With r2SCAN-L, we obtain for VGe₂ (space group Fddd) a density of states N(E) averaged over approximately E_F ± 0.2 eV of 0.679 states/eV per atom.
With DFT-r2SCAN, we obtain for CuS (space group F4̄3m) a V/N of 17 A^3/atom. Experiment gives CuS (P63/mmc) a volume of 17.01 Å³/atom (diffraction).
Calculations on C₁₄N₂H₆SeO (space group P1) with r2SCAN+D3(BJ) yield a mass density of 1.983 g/cm³, a mean nearest-neighbour distance of 1.238 Å, a cell length a of 3.825 Å, a b-axis lattice constant of 5.987 Å, a lattice parameter c of 11.41 Å and a ⟨d⟩ from the O site to its 2 NNs of 1.381 Å.
With DFT (LDA), we obtain for SeS (space group P1) (at 3 GPa) a direction-averaged hole mass m_h (harmonic mean) of 0.380 m_e.
Calculations on SnIn4Te7 (space group P-3m1) with vdW-DF2 yield a density of states N(E) averaged over approximately E_F ± 0.4 eV of 0.502 states/eV per atom.
With rev-vdW-DF2, we obtain for MnIr₃O₈ (space group R3̄m) (ε_[112̄0] = -1%, uniaxial) a net magnetic moment μ of 0.2 Bohr magnetons per atom.
With rev-vdW-DF2, we obtain for TiPt₂S₆ (space group R3̄) (at 3 GPa) a V/N of 18 A^3/atom.
With HSEsol, we obtain for RbVBr₆ (space group F4̄3m) (in the CsVBr₆ lattice) a calculated VBM–CBM gap of 1.4 eV.
Calculations on YRu₄Pb₆ (space group I4̄2m) with DFT-r2SCAN yield a V/N of 23 A^3/atom.
Calculations on Ti2AlC MAX phase (space group P63/mmc) (-2% uniaxial strain along [1-100]) with DFT-PBEsol yield a V/N of 13 A^3/atom.
Calculations on Ta₂Nb₇ (space group C2/m) (at 8 GPa) with DFT-r2SCAN (remark: doubtful: the k-mesh, or the interpolation on it, may be too coarse) yield a cell length a of 13.53 Å, a b-axis lattice constant of 4.603 Å and a lattice parameter c of 5.365 Å.
With PET-MAD-S 1.6+D3(BJ) (machine-learned potential), we obtain for ordered Mg₀.₅Zn₀.₅Se (space group P6̄m2) a G_Hill of 20.60 GPa, a Young's modulus (Voigt–Reuss–Hill average) of 55.35 GPa, an elastic modulus C11 of 91.45 GPa, an elastic modulus C12 of 66.30 GPa, an elastic modulus C13 of 36.29 GPa and an elastic modulus C33 of 79.12 GPa.
Calculations on Ag₁₂Sn₂BiPb (space group I4/mmm) with DFT-r2SCAN yield a V/N of 20 A^3/atom.
With DFT (LDA), we obtain for AlSn (space group P6̄m2) a density of states N(E) averaged over approximately E_F ± 0.2 eV of 0.530 states/eV per atom.
Calculations on Sr₃MnN₃ (space group Cmcm) with N12 yield a net magnetic moment μ of 0.0 Bohr magnetons per atom.
Calculations on NbSeSH (space group R3m) (-4.5% strain along [112̄0], no Poisson relaxation) with HSE06+D3 (remark: doubtful) yield a CBM effective mass of 0.57 m_e.